PBE predicts that rhombohedral AlCl₃ in No. 167 has a bulk elastic modulus of 36 GPa.
r2SCAN+rVV10 predicts that orthorhombic SbB₅N₆ in No. 38 (remark: doubtful) has a density of states N(E) averaged over approximately EF ± 0.4 eV of 0.218 states/eV per atom.
PBEsol+D3 gives 2H-SnS₂ ((0001) plane strained biaxially by +0.8%) an orientationally averaged effective hole mass (harmonic average) of 0.586 m0, a strain energy per atom of 1.252 meV atom⁻¹ and an average in-plane stress (tensile positive) of 1.183 GPa.
vdW-DF-cx predicts that cubic LiMgAuSn in No. 216 has a density of states N(E) averaged over approximately EF ± 0.2 eV of 0.178 states/eV per atom, an average Fermi velocity of 8.380 10⁵ m/s, a GH of 17.71 GPa, a Young's modulus E in the Hill approximation of 48.79 GPa, a single-crystal elastic constant C11 of 71.75 GPa and a single-crystal elastic constant C12 of 63.89 GPa.
PET-OMat-S (machine-learned potential) predicts that rock-salt VC in No. 225 ((001) plane strained biaxially by +1%) has a lowest zone-center optical phonon frequency (negative if imaginary) of 532.2 cm^-1.
In experiments on Li3VO4 (Pmn21), a = 6.326, b = 5.446, c = 4.947 Å (diffraction, on the paper's own axes). PBEsol gives Li3VO4 in Pmn21 (+0.75% biaxial strain in the (001) plane) a cell parameter a of 6.341 Å, a lattice parameter b of 5.464 Å, a lattice parameter c of 4.886 Å, a theoretical density of 2.663 g/cm^3, a mean nearest-neighbour (NN) spacing of 1.807 Å and a minimum first-shell distance around V of 1.713 Å.
In experiments on MgO (face-centred cubic, Fm-3m) at ambient pressure, the melting point is 3073 K. r2SCAN predicts that MgO in Fm-3m (at 1.5 GPa) has an orientationally averaged effective hole mass (harmonic average) of 0.896 m0 and a melting temperature Tm of 3259 K.
HSE06@PBE predicts that tetragonal Pb₃ZrHf₂O₉ in No. 123 (at a pressure of 2.5 GPa) has a calculated Eg (direct) of 3.493 eV.
PBE+U predicts that tetragonal CsKNiF₄ in No. 123 has a maximum spin magnetic moment on a single atom of 1.830 μB.
PBEsol gives trigonal Cd₆SeTe₅ in No. 156 a volume of 33.3 Å³ per atom.
PBE predicts that CePbGa2O6 in R32 has a volume of 12.1 Å³ per atom.
Experiment gives BaZrO3 (Pm-3m) a band gap of 4.8 eV (cubic perovskite, powder, UV-visible spectroscopy). PBEsol gives cubic BaZrO₃ in No. 221 a calculated bandgap of 3.08 eV.
r2SCAN predicts that hexagonal AgRu in No. 187 has a lowest zone-center optical phonon frequency (negative if imaginary) of 86.31 cm^-1.
In the lab, SrCd2As2 (P-3m1) shows a = 4.46, c = 7.42 Å. PBEsol gives trigonal SrCd₂As₂ in No. 164 a cell parameter a of 4.441 Å, a lattice parameter c of 7.340 Å, a theoretical density of 6.123 g/cm^3, a mean nearest-neighbour (NN) spacing of 2.797 Å, a minimum first-shell distance around Cd of 2.709 Å and a longest Cd bond length in the first coordination shell of 2.815 Å.
LDA predicts that rhombohedral Fe₃Pd in No. 166 (with the lattice vectors of Fe₃Co) has a mean nearest-neighbour (NN) spacing of 2.387 Å and a mean bond length between the Pd site and its 8 nearest neighbours of 2.389 Å.
r2SCAN+D3(BJ)-ATM gives trigonal MgZn₃O₄ in No. 156 a lowest zone-center optical phonon frequency (negative if imaginary) of 73.78 cm^-1, a mean high-frequency relative permittivity of 3.830 and a long-wavelength index of refraction (isotropic average) of 1.957.